How well do first-principles methods describe CsLiMoO4 (F-43m)?

Band gap
- calculated, GGA-PBE: 4.39 eV
- calculated, PBE0@PBE: 6.84 eV
- calculated, RPBE: 4.20 eV
- calculated, GW (G0W0 from PBE): 6.33 eV
- calculated, MS2: 4.69 eV
- calculated, PBE+U: 4.59 eV
- calculated, DD-r2SCANH with spin-orbit coupling: 8.36 eV
- calculated, HSE: 5.98 eV
- calculated, LDA+U: 4.48 eV
- calculated, r²SCAN: 4.91 eV
- calculated, GGA-PBEsol: 4.44 eV
- calculated, AM05: 4.33 eV
- calculated, GW (G0W0 from r2SCAN): 7.14 eV
- calculated, r2SCAN+rVV10: 4.91 eV
- measured: 4.2 eV (optical gap, single crystal, optical absorption edge)

Electronic dielectric constant
- calculated, HSE: 2.41
- calculated, r2SCAN shifted to the HSE06 gap: 2.84
- calculated, r²SCAN: 2.46
- calculated, GGA-PBEsol: 2.573
- measured: 2.47 (from refractive indices by prism coupling, on a single crystal)

Highest zone-center phonon (calculated without LO-TO splitting)
- calculated, PBE+U: 896 cm⁻¹
- calculated, SevenNet-l3i5 (machine-learned potential): 904.8 cm⁻¹
- calculated, AM05: 952.5 cm⁻¹
- calculated, GGA-PBEsol: 943 cm⁻¹
- calculated, GGA-PBE: 923.6 cm⁻¹
- calculated, r²SCAN: 961.8 cm⁻¹
- measured: 925 cm⁻¹ (single crystal, stimulated Raman scattering)